Computed values

Within optPBE-vdW, V_Pd× in PdCs2H2 (I4/mmm, #139) (25-atom cell, μ_i = μ_i(pure element)) (remark: doubtful: it includes the strain energy of another functional's geometry) is found to have a formation energy of 0.84 eV.
Within DFT (PBEsol), Y_In in L12 InPt3 (Pm-3m, #221) (substituted fraction x = 1/8) (remark: doubtful) is found to have a substitution energy of -2.46 eV.
A (10-10) slab of Sn6PtSr2 (P-3m1, #164) (t_film = 11.6 Å) was studied in DFT (r2SCAN) (remark: doubtful), where its D(E) averaged from about 0.2 eV below to about 0.2 eV above E_F equals 0.365 states/eV per atom.
Ga_Ge× (site 2 of 3) in GaCu3La2Ge4 (P-4m2, #115) (30-atom cell, μ_i = μ_i(pure element)) was studied in PET-MAD-S 1.6 (machine-learned potential), where its formation energy equals -0.13 eV.
V_Pt× (12-fold site) in Pt5CrAs (P4/mmm, #123) (supercell of 28 atoms) was studied in DFT (PBEsol), where its D(E) averaged from about 0.4 eV below to about 0.4 eV above E_F equals 0.786 states/eV per atom, its spin polarisation of the electronic states near the Fermi level equals 62.52 %, its net spin magnetisation per cell equals 12.13 Bohr magnetons and its highest spin magnetic moment among all atomic sites equals 2.815 Bohr magnetons.
AlLuH5F (I4mm, #107) was studied in DFT (PBEsol), where its hole eff. mass (directional harmonic avg.) equals 0.649 m_e and its highest zone-center phonon frequency of the computed cell equals 1969 cm-1.
MgMnSi (P4/nmm) was studied in DFT (r2SCAN) (remark: doubtful), where its second-order elastic constant C44 equals 52.89 GPa, its ν_H equals 0.188, its polycrystalline longitudinal elastic wave velocity v_l equals 6.372 km s⁻¹, its transverse wave speed c_T in a polycrystalline solid equals 3.948 km s⁻¹ and its Debye characteristic temperature from elastic data equals 516.4 K.
Within DFT (r2SCAN), a (110) slab of indium niobate (InNbO4) (C2/m, #12) (t_film = 11.1 Å) is found to have an ionisation energy of 7.24 eV.
Zr2N2O (C2/m, #12) was studied in hybrid DFT (HSE06), where its calculated largest gap near E_F equals 2.807 eV and its calculated E_LUMO − E_HOMO equals 2.807 eV.
Within hybrid DFT (HSE06), La substituting for Mg (site 1 of 2) in MgCd2ZnO4 (Cm) (1 in 4) is found to have a calculated largest gap near E_F of 1.782 eV and a calculated E_LUMO − E_HOMO of 0.000 eV.
Within hybrid DFT (HSE06), a (110) slab of Ga2AsBi (I-42d, #122) (t_film = 10.6 Å) is found to have an EA of 3.75 eV.
NiCu8Ga6 (R-3) was studied in PET-OMat-S (machine-learned potential), where its ΔH_f equals -0.07 eV per atom.
Within DFT (PBEsol), Cu2GdSi2 (I4/mmm, #139) is found to have a volume of 15.5 Å³/atom. When it is measured, the volume is 15.37 Å³/atom (diffraction).
A sheet of Zr4S7Se (Cm) (3 layers) was studied in rVV10, where its EA equals 5.46 eV.
A neutral Ti vacancy (site 1 of 3) in Rb2Ti6O13 (C2/m) (42-atom cell) was studied in hybrid DFT (HSE06), where its average nearest-neighbor outward relaxation at the defect site equals -0.046 angstrom and its largest displacement of a host atom equals 1.190 angstrom.
Within DFT (r2SCAN), Hg_Na in AlNaK2P2 (Ibam, #72) (doped with 10% mercury) is found to have a net spin magnetisation per cell of 1 Bohr magnetons and a highest spin magnetic moment among all atomic sites of 0.188 Bohr magnetons.
Cl_O (2-fold site) in hexagonal potassium lithium sulfate (substituted fraction x = 1/24) was studied in mBEEF, where its calculated largest gap near E_F equals 2.990 eV and its calculated E_LUMO − E_HOMO equals 1.564 eV.
Cd_Sc in GaSc3O6 (R-3, #148) (substituted fraction x = 1/12) was studied in DFT (r2SCAN), where its substitution energy equals 8.47 eV.
A (110) slab of Mo5W4Zr (P4/mmm, #123) (t_film = 8.9 Å) was studied in EAM (force field), where its specific surface energy equals 2.36 J/m^2.
Within DFT (r2SCAN), V_Li× in ZrLi2Na2O4 (C2/m, #12) (27-atom cell, μ_i = μ_i(pure element)) is found to have a formation energy of 4.69 eV.
Within DFT (r2SCAN), Bi_Sn (site 1 of 2) in Sn2ZnBeAs4 (I-4, #82) (substituted fraction x = 1/10) is found to have a calculated largest gap near E_F of 0.371 eV and a calculated E_LUMO − E_HOMO of 0.083 eV.
Within MS0, a neutral Sb vacancy in BaSrAg2Sb2 (P-3m1) (24-atom cell) (remark: doubtful: the moment doesn't fit the electron count, so bands are partly filled on this k-mesh) is found to have a net spin magnetisation per cell of 0.554 Bohr magnetons and a highest spin magnetic moment among all atomic sites of 0.025 Bohr magnetons.
The (11-20) surface of SrGa5 (P6/mmm) (4.6 Å film) was studied in HSEsol (remark: doubtful: it includes the strain energy of another functional's geometry), where its specific surface energy equals 0.70 J/m^2.
Within DFT (PBEsol), Mo3Ta5 (C2/m, #12) is found to have a min. optical phonon freq. at Γ (imag. as negative) of 84.57 cm-1.
Within DFT (r2SCAN), Ca6SbP5 (P31m, #157) (remark: doubtful) is found to have a real refractive index (589 nm) of 3.965 and an optical constant k at λ = 589 nm of 0.558.
Ga3AlP2As2 (Fmm2) was studied in DFT (r2SCAN), where its calculated largest gap near E_F equals 1.569 eV and its calculated E_LUMO − E_HOMO equals 1.569 eV.
The (001) surface of Ti6Ru5Ir (Immm) (6.5 Å film) was studied in DFT (r2SCAN), where its nearest-neighbor distance averaged over all atoms equals 2.607 angstrom, its film thickness (nucleus to nucleus) equals 4.388 angstrom and its minimum distance between any two atoms equals 2.551 angstrom.
Within DFT (PBEsol), V_As× (site 1 of 2) in Al2Ga2As3Sb (Cmm2, #35) (32-atom cell, μ_i = μ_i(pure element)) is found to have a formation energy of 2.94 eV.
TiCu2Te3 (P21/m, #11) was studied in SevenNet-0 (machine-learned potential) (remark: doubtful: it includes the strain energy of another functional's geometry), where its ΔH_f equals -0.45 eV per atom.
Within hybrid DFT (HSE06), TmNi2P2 (I4/mmm) is found to have a D(E) averaged from about 0.2 eV below to about 0.2 eV above E_F of 0.630 states/eV per atom, a spin polarisation of the electronic states near the Fermi level of -56.15 % and a highest spin magnetic moment among all atomic sites of 1.307 Bohr magnetons.
Within HSE03, Ti5MnRh4 (P4/mmm) is found to have a D(E) averaged from about 0.2 eV below to about 0.2 eV above E_F of 0.499 states/eV per atom.
A (100) slab of V2GeO6 (C2/m, #12) (t_film = 13.8 Å) was studied in DFT (r2SCAN), where its D(E) averaged from about 0.2 eV below to about 0.2 eV above E_F equals 0.208 states/eV per atom, its spin polarisation of the electronic states near the Fermi level equals 100 % and its highest spin magnetic moment among all atomic sites equals 0.980 Bohr magnetons.